## SrLi$_2$Pd (space group Cmcm)
DFT-LDA results
volume: 21.7 Å3/atom

## IrRu$_4$Ni$_3$ (space group P2/m)
MACE-MPA-0 (machine-learned potential) results
remark: without LO-TO splitting
highest phonon wavenumber at q = 0 (without LO–TO splitting): 201 cm-1

## magnesium metagermanate (space group P2$_1$/m), under uniaxial strain of +3% in the [010] direction
HSE06+D3 results
theoretical E$_g$^dir: 5.061 eV
E(ε) − E(0): 9.492 meV/atom
uniaxial stress (tension positive): 8.391 GPa
observed: unstrained MgGeO3 (Pbca): optical gap = 5.68 eV (polycrystal, 295 K, diffuse reflectance)

## CuWS$_4$ (space group P2/c), pressure: 6 GPa
optB88-vdW results
DOS near E$_F$ (about ±0.4 eV): 0.493 states/eV per atom

## MgHgZnSe3 (space group Imm2)
SevenNet-l3i5+D3(BJ) (machine-learned potential) results
remark: without LO-TO splitting
highest phonon wavenumber at q = 0 (without LO–TO splitting): 289 cm-1

## Ti$_5$In$_4$Ge (space group P4/mmm)
MACE-MPA-0 (machine-learned potential) results
bulk modulus: 103 GPa

## YCdAl$_4$ (space group F$\bar{4}$3m)
HSE results
theoretical band-gap energy: 0.00 eV

## SrCu$_2$O$_2$ (space group I4$_1$/amd), biaxial ε$_∥$ = +3%, (100) plane
GGA-PBEsol results
CBM effective mass: 0.32 m_e

## Y$_2$IrCo (space group P4/mmm)
revTPSS results
DOS near E$_F$ (about ±0.2 eV): 0.406 states/eV per atom
Fermi-surface average of v$_F$: 5.938 10⁵ m/s
spin polarization ratio near the Fermi energy: 10.01 %
maximum spin magnetic moment on a single atom: 1.042 Bohr magnetons

## V$_4$CrNi$_3$ (space group P4/mmm)
PET-OMat-S (machine-learned potential) results
heat of formation: -0.05 eV/atom

## In2PdAu3Sn3 (space group P3m1)
GGA-PBEsol results
heat of formation: -0.21 eV/atom

## MgSc$_2$Ir (space group P4/mmm), biaxial ε$_∥$ = -0.5%, (110) plane
r²SCAN results
theoretical band-gap energy: 0.00 eV

## LaY3Hf4O14 (space group R-3m), -1.5% biaxial strain in the (0001) plane, other dimensions held
r²SCAN results
CBM effective mass: 0.70 m_e

## Cs2SnGeI6 (space group R3m), -1% uniaxial strain along [11-20]
GGA-PBEsol results
a: 8.454 Å
length of lattice vector c: 41.75 Å
calculated density: 4.727 g/cc
average nearest-neighbour interatomic distance: 3.194 Å
shortest Sn–neighbor distance in the first coordination shell: 3.030 Å
longest Sn–X distance (X = first-shell neighbor): 3.083 Å

## PuGe (space group Pnma)
rVV10 results
DOS near E$_F$ (about ±0.2 eV): 2.623 states/eV per atom
spin polarization ratio near the Fermi energy: 86.39 %
maximum spin magnetic moment on a single atom: 5.034 Bohr magnetons

## La3Rh4Sn4 (space group Immm)
r²SCAN results
volume: 23.9 Å3/atom